DFT results

| compound | space group | functional | remark | formation energy per atom [eV/atom] | observed |
|---|---|---|---|---|---|
| InCu₃O₂ (indium copper oxide) | No. 51 | r2SCAN | doubtful | -0.5 | - |
| ordered Cd₀.₅Hg₀.₅MnS₂ | No. 156 | PET-OMat-S (machine-learned potential) | not the ground state | -0.5 | - |
| TaPI | No. 187 | SevenNet-l3i5 (machine-learned potential) | doubtful: it includes the strain energy of another functional's geometry | -0.2 | - |
| HfPdS₄ (hafnium palladium sulfide) | No. 10 | PBEsol | doubtful: it includes the strain energy of another functional's geometry | -0.9 | - |
| intermetallic MnFePtNi₅ | No. 71 | LDA | doubtful: it includes the strain energy of another functional's geometry | -0.1 | - |
| InGa₂Sb₃ (indium gallium antimonide) | No. 156 | LDA | - | -0.1 | - |
| Ge₂V₂Te₅ | No. 156 | rVV10 | - | -0.1 | - |
| WTiO₄ (tungsten titanium oxide) | No. 65 | PBE | doubtful: it includes the strain energy of another functional's geometry | -2.4 | - |
| TaWSe₄ (tantalum tungsten selenide) | No. 187 | optB88-vdW | doubtful: it includes the strain energy of another functional's geometry | -0.7 | - |
| ordered Mo₀.₇₅W₀.₂₅S₂ | No. 44 | LDA | - | -1.2 | - |
| intermetallic TaCo₂Ni | No. 25 | RPBE | doubtful: it includes the strain energy of another functional's geometry | -0.1 | - |
| Cs₂LiAlI₆ (cesium lithium aluminum iodide) | No. 123 | PBEsol | - | -1.2 | - |
| In2AlP3 | P3m1 | PBEsol | - | -0.3 | - |
| Sc₂GeSiO₇ | No. 8 | PBEsol | - | -2.9 | - |
| WTiSe3Te | P3m1 | rev-vdW-DF2 | - | -0.7 | - |
| marcasite-type ruthenium diantimonide | - | r2SCAN | - | -0.3 | formation enthalpy = -0.174 eV per atom (give or take 0.016, by direct synthesis calorimetry) |
| Sn₂CSi | No. 156 | PW91+SOC | doubtful: it includes the strain energy of another functional's geometry | 0.7 | - |
| CoAl₂B₆ (cobalt aluminum boride) | No. 166 | MACE-MPA-0 (machine-learned potential) | not the ground state | 0.0 | - |
| Nb2AsP | Imm2 | PBEsol | doubtful: it includes the strain energy of another functional's geometry | -0.9 | - |
| LiAgSe (lithium silver selenide) | No. 216 | MACE-MPA-0 (machine-learned potential) | - | -0.7 | - |
| ordered Ge₀.₂Sn₀.₈S | No. 139 | PBEsol | - | -0.4 | - |
| Cu₅FBr₄ | No. 139 | PBE | - | -0.3 | - |
| β-silicon carbide | - | PET-OMat-S (machine-learned potential) | doubtful: it includes the strain energy of another functional's geometry | -0.3 | formation enthalpy = -65.3 kJ/mol (β, cubic, 298 K) |
| YCrO₃ (yttrium chromite) | No. 161 | revPBE | doubtful: it includes the strain energy of another functional's geometry | -2.7 | - |
| SbAl2PAs2 | Imm2 | PBE | - | -0.1 | - |
| W2Ti2SeSTe6 | Pm | LDA | - | -0.5 | - |
| Hf₃GeO₈ | No. 12 | PBE+rVV10L | - | -3.1 | - |
| BiNbO₄ (bismuth niobate) | No. 65 | PBE | doubtful: it includes the strain energy of another functional's geometry | -2.0 | - |
| ordered NbS₀.₅Se₁.₅ | No. 156 | r2SCAN | doubtful: it includes the strain energy of another functional's geometry | -1.0 | - |
| ordered Ta₀.₅Nb₀.₅Co₃ | No. 123 | PET-OMat-S (machine-learned potential) | - | -0.2 | - |
| CuTe | P63/mmc | MACE-MPA-0 (machine-learned potential) | - | 0.0 | CuTe (Pmmn): formation enthalpy = -6 kcal/mol (298 K) |
| Ag3CuNi2Sn2 | P-4m2 | BLYP | doubtful: it relaxed to a cell whose proportions differ from the given one's by over 8% | 0.2 | - |